First-principles data

## orthorhombic VZnCaO$_4$ (space group Imma, no. 74)
DFT (PBEsol) results
electronic density of states near the Fermi level (within about 0.4 eV): 0.325 states/eV per atom
spin polarization near the Fermi level: 74.71 %
G$_H$: 41.74 GPa
E$_{Hill}$: 109.3 GPa
maximum zone-centre phonon frequency ω$_{max}$ of the modelled cell: 671.5 cm-1
largest local spin magnetic moment μ$_{spin}$: 0.718 μ_B

## monoclinic Cd$_2$Cu$_2$Ba$_2$S$_5$ (space group C2/m, no. 12), -2% uniaxial strain along [001]
PET-OMAD-S+D3(BJ) (machine-learned potential) results
strain energy E$_s$: 2.325 meV per atom
σ (uniaxial, tension positive): -1.823 GPa

## Ti2N (space group P-31m)
rMS-RPBEl results
cell volume per atom: 12 Å^3/atom
experiment: Ti2N (I41/amd): volume 12.58 Å³/atom (diffraction)

## tetragonal ordered GaP$_{0.8}$Sb$_{0.2}$ (space group I-4, no. 82)
DFT (r2SCAN) results
formation energy from the elements: -0.4 eV atom⁻¹

## trigonal Mg$_2$BaSb$_2$ (space group P-3m1, no. 164)
DFT (PBEsol) results
maximum zone-centre phonon frequency ω$_{max}$ of the modelled cell: 239.8 cm-1

## hexagonal BiLiSr (space group P-6m2, no. 187)
DFT (PBEsol) results
single-crystal elastic constant C33: 64.08 GPa
single-crystal elastic constant C44: 14.15 GPa
VRH Poisson's ratio: 0.216
longitudinal sound velocity v$_l$ (polycrystalline): 3.212 km s⁻¹
speed of sound (shear waves, polycrystal): 1.932 km s⁻¹
θ$_D$ from the mean sound velocity: 206.0 K

## tetragonal ZnY$_2$Sb$_4$ (space group P-4m2, no. 115)
WC results
cell volume per atom: 25 Å^3/atom

## cubic titanous fluoride (space group Pm-3m, no. 221)
DFT (r2SCAN) results
remark: without LO-TO splitting
maximum zone-center phonon frequency (no LO-TO splitting): 529 cm-1